Calculated properties

With LDA, we obtain for the scandium aluminum oxide ScAlO3 (No. 167) a V/N of 9.2 Å³/atom. Experiment gives ScAlO3 (Pnma) a volume of 9.30 Å³/atom (diffraction).
With PET-OMat-S (machine-learned potential), we obtain for the copper silicide Cu2Si (No. 225) a V/N of 14.1 Å³/atom.
Calculations on Ga4PAs2Sb (No. 121) with GFN1-xTB (tight binding) yield a V/N of 24.7 Å³/atom.
With HSE06, we obtain for D022 Al3Nb a V/N of 15.7 Å³/atom.